{"formula": "tetragonal BP", "sg": "#136", "xc": "HSE06", "theoretical smallest direct gap [eV]": 2.049, "observed": "BP (F-43m): smallest direct gap 4.25 eV (film, photo- and electroreflectance)"}